First-principles data

WSiC2 in #186 by GGA-PBEsol → E_f 0.32 eV atom⁻¹
ordered Hf0.5Zr0.5O2(010) slab in #7, 5.0 Å thick by HSE06@PBE → EA 3.20 eV
V2CN in #123 by r²SCAN → density of states N(E) averaged over approximately EF ± 0.4 eV 0.656 states/eV per atom
ordered MoSe1.5Te0.5 in #31, Sb-on-Mo substitution (next to 3 Se and 3 Te), substituted fraction x = 1/8 by PBE+D3(BJ) → calculated energy gap between occupied and unoccupied states 0.000 eV
WPt6Al6 in #8, neutral Al monovacancy (site 4 of 4), supercell size: 26 atoms, reference: pure elements by LAK (remark: doubtful: it includes the strain energy of another functional's geometry) → formation energy E_f 1.99 eV
2H-tungsten disulfide in #194, 2D form, 2 layers thick by rev-vdW-DF2 → ionization energy 5.55 eV; vs lab value: WS2 (R3m): ionisation energy 5.74 eV (film, 1 layer)
germanium nitride in #220, neutral F in an interstitial position, 28-atom cell, Ge-rich growth conditions by SevenNet-0 (machine-learned potential) → formation energy E_f 1.28 eV
PdAuIn8 in #21 by MACE-MPA-0 (machine-learned potential) → polycrystalline transverse sound velocity 0.915 km s⁻¹, Debye temperature from elastic constants 105.8 K
ordered ZnTe0.25Se0.5S0.25 in #111, neutral Zn self-interstitial, supercell size: 32 atoms, reference: pure elements by GGA-PBE (remark: doubtful: it includes the strain energy of another functional's geometry) → formation energy E_f 3.10 eV
Ti2TaGe3 in #13 by GGA-PBEsol → average distance from Ta to its 10 nearest neighbors 2.802 angstrom
Y2CdS4 in #141, Bi-on-Cd substitution, substituted fraction x = 1/4 by LDA → calculated maximum bandgap in the neighbourhood of the Fermi energy 1.151 eV, calculated energy gap between occupied and unoccupied states 0.000 eV
ordered Mg0.5Zn0.5O(11-20) slab in #166, 6.1 Å thick by PET-OMAD-S+D3(BJ) (machine-learned potential) → surface energy 2.36 J m-2
Ga3AlAs4 in P3m1, neutral As vacancy (site 4 of 4), 32-atom cell, from the pure elements by GGA-PBEsol → formation energy E_f 2.97 eV
B-tantalum pentoxide by r²SCAN → V/N 12.0 A^3/atom; vs lab value: Ta2O5 (Pmmm): volume 12.73 Å³/atom (diffraction)
LiAg3Pd2H4(010) slab in #38, 4.6 Å thick by GGA-PBEsol → surface energy 0.83 J m-2
3R-molybdenum disulfide, 2D form, 2 layers thick by PBE+D3(BJ) (remark: doubtful) → EA 4.19 eV; vs lab value: MoS2 (P63/mmc): electron affinity 4 eV